{"formula": "Na2PtSe2", "sg": "Cmc21", "case": "+1.2% uniaxial strain along [010]", "xc": "HSE06", "lattice parameter a [Å]": 3.699, "lattice parameter b [Å]": 10.94, "cell length c [Å]": 11.31, "density [g/cm³]": 5.788, "average distance from each atom to its closest neighbor [Å]": 2.677, "d_min(Pt–first shell) [Å]": 2.470}
{"formula": "Mg2SiO4", "sg": "Cmc21", "case": "at 20 GPa", "xc": "LDA", "V/N [Å^3/atom]": 7.8, "experimental value": "Mg2SiO4 (Pnma) at ambient pressure: volume 10.36 Å³/atom (295 K, diffraction)"}